formula & space group & method & remark & result & observed \\
\hline
MgMn4P2 & Cmmm & r2SCAN meta-GGA & - & paramagnetic Curie–Weiss temperature -1600 K & - \\
ScTi2V & P4/mmm & r2SCAN meta-GGA & - & paramagnetic Curie–Weiss temperature 182 K & - \\
Sc2Ti2BiSb & I4mm & r2SCAN meta-GGA & - & paramagnetic Curie–Weiss temperature -163 K & - \\
Ti3VCo2 & P4/mmm & r2SCAN meta-GGA & - & paramagnetic Curie–Weiss temperature -83 K & - \\
Sc2CoGaC & P4/mmm & r2SCAN meta-GGA & - & paramagnetic Curie–Weiss temperature 96 K; spin-wave velocity along the fastest direction 53 km s⁻¹; lowest spin-wave speed c_min 37 km s⁻¹ & - \\
CuNi3O6 & Cmmm & r2SCAN meta-GGA & - & paramagnetic Curie–Weiss temperature -113 K & - \\
CaFe2Si2 & I4/mmm & r2SCAN meta-GGA & With all its spins parallel, the crystal lies 7.2 meV per spin above this order in r2SCAN, which is far more than in the model. So its spins don't follow the model, and none of these values can be relied on & paramagnetic Curie–Weiss temperature 451 K & - \\
EuMgCdP2 & P3m1 & r2SCAN+U & - & paramagnetic Curie–Weiss temperature 16 K & - \\
Ti5VMn4 & P4/mmm & r2SCAN meta-GGA & - & paramagnetic Curie–Weiss temperature 869 K & - \\
K2CuMnCl5 & Cmc21 & r2SCAN+U+rVV10 & - & paramagnetic Curie–Weiss temperature 0.55 K & - \\
TiTaMn4 & F-43m & r2SCAN meta-GGA & - & paramagnetic Curie–Weiss temperature -281 K & - \\
Hf2MoCo & Fm-3m & r2SCAN meta-GGA & The state that began with all its spins parallel has lost its moments, and lies 31 meV per spin above this order in r2SCAN, which is far less than parallel spins do in the model. So its spins don't follow the model, and none of these values can be relied on & paramagnetic Curie–Weiss temperature -483 K & - \\
PdF3 & P321 & r2SCAN meta-GGA & - & paramagnetic Curie–Weiss temperature -20 K; magnon stiffness constant D 1260 meV Å²; micromagnetic exchange constant 2.9 pJ/m & PdF3 (LiSbF6 type, R-3): Curie-Weiss temperature = 13 K \\
CsEuBr3 & Pnma & r2SCAN+U & - & paramagnetic Curie–Weiss temperature -6.0 K & Curie-Weiss temperature = -4.57 K (from the magnetic susceptibility, on a powder or polycrystal) \\
Nb2CrMn3 & R-3m & r2SCAN meta-GGA & - & paramagnetic Curie–Weiss temperature -1180 K & - \\
TaCrCo & Imma & r2SCAN meta-GGA & - & paramagnetic Curie–Weiss temperature 149 K & - \\
CrMnFeGa & I-4m2 & r2SCAN meta-GGA & - & paramagnetic Curie–Weiss temperature -916 K & - \\
CrN & P-6m2 & r2SCAN meta-GGA & - & paramagnetic Curie–Weiss temperature 475 K & - \\
RuIr3O8 & Immm & r2SCAN meta-GGA & - & paramagnetic Curie–Weiss temperature 43 K & - \\
ZnV2O4 & Cm & r2SCAN meta-GGA & - & paramagnetic Curie–Weiss temperature -71 K & ZnV2O4 (spinel, Fd-3m): Curie-Weiss temperature = -600 K \\
Nb2VFe & P4/mmm & r2SCAN meta-GGA & - & paramagnetic Curie–Weiss temperature 409 K & - \\
MgCrIr2 & P4/mmm & r2SCAN meta-GGA & - & paramagnetic Curie–Weiss temperature -271 K & - \\
LaMn3Si2 & C2/m & r2SCAN meta-GGA & With all its spins parallel, the crystal lies 130 meV per spin above this order in r2SCAN, which is far more than in the model. So its spins don't follow the model, and none of these values can be relied on & paramagnetic Curie–Weiss temperature 114 K & - \\
Y8CoZn2 & C2/m & r2SCAN meta-GGA & - & paramagnetic Curie–Weiss temperature 153 K; spin-wave velocity along the fastest direction 26 km s⁻¹ & - \\
GaGe4V20S40 & I-4 & r2SCAN meta-GGA & - & paramagnetic Curie–Weiss temperature 328 K & - \\
CrCoNi2 & I-4m2 & r2SCAN meta-GGA & - & paramagnetic Curie–Weiss temperature -818 K & - \\
Zr2FeSb & P21/m & r2SCAN meta-GGA & - & paramagnetic Curie–Weiss temperature -66 K & - \\
Sr2LaFe3O9 & P-3m1 & r2SCAN meta-GGA & - & paramagnetic Curie–Weiss temperature -172 K & - \\
Fe2Al3Si & Fd-3m & r2SCAN meta-GGA & The state that began with all its spins parallel has lost its moments, and lies 39 meV per spin above this order in r2SCAN, which is far less than parallel spins do in the model. So its spins don't follow the model, and none of these values can be relied on & paramagnetic Curie–Weiss temperature -783 K & - \\
Ca2EuSbBr3 & P4/mmm & r2SCAN+U & - & paramagnetic Curie–Weiss temperature -23 K & - \\
HfVInC & P63mc & r2SCAN meta-GGA & - & paramagnetic Curie–Weiss temperature 110 K & - \\
TiCoIrGa & F-43m & r2SCAN meta-GGA & - & paramagnetic Curie–Weiss temperature 280 K & - \\